When Pb2NiN2 [I4/mmm] is calculated with DFT-PBEsol, the enthalpy of formation is 0.6 eV atom⁻¹.

When LiAsSe2 [C2/m] is calculated with PBE+D2, the enthalpy of formation is -0.6 eV atom⁻¹.

We ran MS2 on La2O2Te [I4/mmm] (remark: doubtful: it includes the strain energy of another functional's geometry) and found that its enthalpy of formation is -3.2 eV atom⁻¹.

When TiTaRu2 [Fm-3m] is calculated with PET-OMAD-S (machine-learned potential), the enthalpy of formation is -0.5 eV atom⁻¹.

When Mg2Sn2S3Se [Cm] is calculated with SevenNet-l3i5 (machine-learned potential), the enthalpy of formation is -0.8 eV atom⁻¹.

When Ag3SI [R3] is calculated with DFT-r2SCAN, the enthalpy of formation is -0.2 eV atom⁻¹.

We ran DFT-PBE on ZrTi2CoSi4 [Pmm2] (remark: doubtful: it includes the strain energy of another functional's geometry) and found that its enthalpy of formation is -0.4 eV atom⁻¹.

We ran MACE-MPA-0 (machine-learned potential) on MgTiO3 perovskite [Pnma] and found that its enthalpy of formation is -3.0 eV atom⁻¹. Experiment gives MgTiO3 (R-3) a formation enthalpy of -1571.1 kJ/mol (298 K).

We ran r2SCAN+rVV10 on Sb2Se2Te [R-3m] (remark: doubtful: it includes the strain energy of another functional's geometry) and found that its enthalpy of formation is -0.2 eV atom⁻¹.

When MoReS4 [P-6m2] is calculated with DFT (LDA) (remark: doubtful: it includes the strain energy of another functional's geometry), the enthalpy of formation is -0.8 eV atom⁻¹.

When Tc2FeAs [I-4] is calculated with DFT-PBE, the enthalpy of formation is 0.0 eV atom⁻¹.

When LaLuAl2O6 [P-3m1] is calculated with DFT-PBE, the enthalpy of formation is -3.2 eV atom⁻¹.

We ran DFT (LDA) on Nb2S5 [Pbam] (remark: doubtful: it includes the strain energy of another functional's geometry) and found that its enthalpy of formation is -0.7 eV atom⁻¹.

When TmFeBi3 [Pbcm] is calculated with DFT-PBE, the enthalpy of formation is -0.2 eV atom⁻¹.

We ran DFT-PBEsol on Ga5P2As3 [Imm2] and found that its enthalpy of formation is -0.3 eV atom⁻¹.

We ran DFT-PBE on MnFe2Pd2Ni7 [Pmm2] and found that its enthalpy of formation is -0.1 eV atom⁻¹.

When HfCo6Ge4Si2 [P-6m2] is calculated with PET-OMat-S (machine-learned potential), the enthalpy of formation is -0.4 eV atom⁻¹.

When Cu5S3Se2 [R3m] is calculated with DFT-PBE, the enthalpy of formation is -0.2 eV atom⁻¹.

When HfCo6Ge6 [P6/mmm] is calculated with SevenNet-0 (machine-learned potential), the enthalpy of formation is -0.3 eV atom⁻¹.

We ran MACE-MPA-0 (machine-learned potential) on γ-Si3N4 and found that its enthalpy of formation is -1.0 eV atom⁻¹. Measurements on it find a formation enthalpy of -776 kJ/mol (powder, oxide melt drop solution calorimetry).

We ran MACE-MPA-0 (machine-learned potential) on Zn6S3Se2Te [P3m1] and found that its enthalpy of formation is -0.7 eV atom⁻¹.

We ran PET-OMat-S (machine-learned potential) on RbMg4ScAs4 [P2/m] and found that its enthalpy of formation is -0.7 eV atom⁻¹.

When Nb2S3Se [P-6m2] is calculated with PBE+D3(BJ), the enthalpy of formation is -1.1 eV atom⁻¹.

We ran PBE+U on La3GdO4Br4 [P4mm] and found that its enthalpy of formation is -3.4 eV atom⁻¹.

We ran DFT-PBEsol on InGaAlP3 [Imm2] and found that its enthalpy of formation is -0.4 eV atom⁻¹.

When MgPbZr2S6 [Pmm2] is calculated with PET-MAD-S 1.6 (machine-learned potential), the enthalpy of formation is -1.4 eV atom⁻¹.

When In4Al2N4AsP [Cm] is calculated with WC (remark: doubtful: it includes the strain energy of another functional's geometry), the enthalpy of formation is -0.2 eV atom⁻¹.

We ran DFT-PBE on WVSe2Te2 [P-6m2] (remark: doubtful: it includes the strain energy of another functional's geometry) and found that its enthalpy of formation is -0.3 eV atom⁻¹.

We ran PET-MAD-S 1.6 (machine-learned potential) on MoSn3S8 [R-3m] and found that its enthalpy of formation is -0.5 eV atom⁻¹.

When Ga4P3As [Amm2] is calculated with MACE-MPA-0+D3(BJ) (machine-learned potential), the enthalpy of formation is -0.4 eV atom⁻¹.

We ran rev-vdW-DF2 on VPtS2Se2 [P3m1] and found that its enthalpy of formation is -0.6 eV atom⁻¹.

We ran PET-OMat-S (machine-learned potential) on PdNi3Ge4 [Pm] and found that its enthalpy of formation is -0.3 eV atom⁻¹.